Compound  Symmetry  System  experiment  Theory  Remark  Result
SmLuSi  I4/mmm  -  -  SevenNet-l3i5 (machine-learned potential)  -  volume 25.6 Å³/atom
O8SSeTe2  #8  +1% uniaxial strain along [010]  -  r2SCAN meta-GGA  -  hole mass (harmonic mean over directions) 3.440 m_e; energy relative to the unstrained cell 0.944 meV/atom; uniaxial stress, positive in tension 2.258 GPa
C14H24N2NiO15P4  #15  at 0.5 GPa  -  rVV10  -  magnetic moment 0.03 μB/atom
Cs2O7U2  #12  +0.75% biaxial strain in the (001) plane  -  DFT (PBEsol)  -  lowest optical phonon at the zone centre (negative if imaginary) 39.06 cm⁻¹; mean electronic relative permittivity 4.061; long-wavelength refractive index (mean over directions) 2.015
Fe9Hf2Sc  #166  -4.5% uniaxial strain along [0001], other dimensions held  -  vdW-DF2  -  density of states within about 0.4 eV of the Fermi level 1.174 states/eV per atom; spin polarisation near the Fermi level -10.19 %; largest spin moment on one atom 1.561 μB
InB5N3P3  Cm  on the lattice of GaB5N3P3  -  DFT (PBEsol)  -  computed band gap 0.00 eV
moganite (O2Si)  #15  +1.5% uniaxial strain along [100]  unstrained O2Si (C2/c): volume 12.67 Å³/atom (298 K, diffraction)  BKS (force field)  -  volume 12.2 Å³/atom
IrPt2Ru3Sn3Ti3  #44  +1.5% uniaxial strain along [100]  -  DFT (PBEsol)  doubtful: the average over energy may be far from the value at the Fermi level itself, and can even change the other way  density of states within about 0.4 eV of the Fermi level 0.399 states/eV per atom
Al3IrMo3Pt  #143  P3 order with 50% unlike pairs  -  r2SCAN meta-GGA  -  volume 15.0 Å³/atom
AsLi3S3Te  #160  -  -  MACE-MPA-0 (machine-learned potential)  -  volume 30.5 Å³/atom
LuPo  P63/mmc  -  LuPo (Fm-3m): volume 29.20 Å³/atom (diffraction)  WC  -  volume 29.6 Å³/atom
Cu2In2Pd  #166  -  -  WC  -  computed band gap 0.00 eV
SrAuO2  C2/m  -1% uniaxial strain along [010]  -  DFT (PBEsol)  -  electron effective mass 0.48 m_e
Al2MoNbTi  #2  +1% uniaxial strain along [001]  -  r2SCAN meta-GGA  -  longest distance from Al to its first shell of neighbours 3.195 Å; mean transverse strain -0.343 %
Bi4CdPd3Sr2  #115  -  -  DFT-LDA  doubtful: it includes the strain energy of another functional's geometry  formation energy -0.52 eV/atom
ordered Ga0.625Al0.375Te0.125Se0.875  #156  -  -  HSE06+D3  -  electron effective mass 0.56 m_e
CoMnSn  #107  -  -  HISS  -  density of states within about 0.2 eV of the Fermi level 0.153 states/eV per atom; spin polarisation near the Fermi level 37.97 %; largest spin moment on one atom 4.268 μB
Cd2Hg2S2SeTe  Amm2  -  -  r2SCAN meta-GGA  -  volume 28.9 Å³/atom
ordered NiPdGe0.5Si0.5  #123  -  -  DFT (PBEsol)  -  lattice constant a 3.960 Å; lattice constant c 10.79 Å; density 8.459 g/cm³; mean distance to the nearest neighbour 2.364 Å
RuSe4  #12  -1.5% biaxial strain in the (001) plane  -  DFT-LDA  -  density of states within about 0.2 eV of the Fermi level 0.334 states/eV per atom
CaCu2Al  R-3m  -  -  r2SCAN meta-GGA  -  bulk modulus 62 GPa
MgZn2SSe2  P3m1  -  -  HSE06 hybrid DFT  -  computed band gap 0.77 eV
antiperovskite Ba3OSn  -  -  volume 32.34 Å³/atom (diffraction)  r2SCAN meta-GGA  -  volume 32.6 Å³/atom
Hg2ZnSTe2  I-4m2  -  -  vdW-DF2  without LO-TO splitting  highest zone-center phonon 225 cm-1